DFT results

NbP (I41md) was studied in PBEsol, where its mean atomic volume equals 15.5 Å³/atom.
Within Stillinger-Weber (force field), HgZnTe2 (P3m1) is found to have a mean atomic volume of 30.9 Å³/atom.
Within LDA, zinc-blende AlP (F-43m) (-3% [110] uniaxial strain) is found to have a mean atomic volume of 19.7 Å³/atom.
Within PBEsol, CoCu (Pmm2) ((001) plane strained biaxially by -0.75%) is found to have a mean atomic volume of 10.8 Å³/atom.
Measurements on FeVO4 (Cmcm) find a volume of 11.86 Å³/atom (diffraction). FeVO4 (Cmmm) was studied in PET-OMat-S (machine-learned potential), where its mean atomic volume equals 10.5 Å³/atom.
As measured, unstrained GaN (P63mc) has a volume of 11.52 Å³/atom (diffraction). Within SevenNet-0+D3(BJ) (machine-learned potential), rock-salt GaN (Fm-3m) ((001) plane strained biaxially by -4.5%) is found to have a mean atomic volume of 9.3 Å³/atom.
As measured, Sn (I41/amd) has a volume of 27.06 Å³/atom (298 K, diffraction). Sn (Cmmm) was studied in PET-MAD-S 1.6 (machine-learned potential) (remark: doubtful), where its mean atomic volume equals 28.6 Å³/atom.
Within PBEsol, LaAl2 (P6/mmm) is found to have a mean atomic volume of 23.5 Å³/atom.
ScB7N8 (Cm) was studied in GFN1-xTB (tight binding), where its mean atomic volume equals 9.1 Å³/atom.
Mg7Ti (Fm-3m) was studied in MACE-MPA-0 (machine-learned potential), where its mean atomic volume equals 21.9 Å³/atom.
GaB3N2Sb2 (Pmm2) was studied in rVV10, where its mean atomic volume equals 16.0 Å³/atom.
Within PET-OMAD-S+D3(BJ) (machine-learned potential), Ga5P2As2Sb (I-4m2) is found to have a mean atomic volume of 22.0 Å³/atom.
Experimentally, unstrained Rb2GeSe3 (C2/m) has a volume of 33.99 Å³/atom (diffraction). Rb2GeSe3 (C2/m) ((001) plane strained biaxially by +3%) was studied in PBEsol, where its mean atomic volume equals 35.3 Å³/atom.
In the lab, ZrOs2 (P63/mmc) at ambient pressure shows a volume of 16.57 Å³/atom (diffraction). MgZn2-type ZrOs2 (under 3 GPa) was studied in PBE, where its mean atomic volume equals 16.8 Å³/atom.
GdIr3Ga7 (R-3c) was studied in PBE+U, where its mean atomic volume equals 17.5 Å³/atom.
Within r2SCAN, LaY (R3m) ((0001) plane strained biaxially by -1.5%) is found to have a mean atomic volume of 34.4 Å³/atom.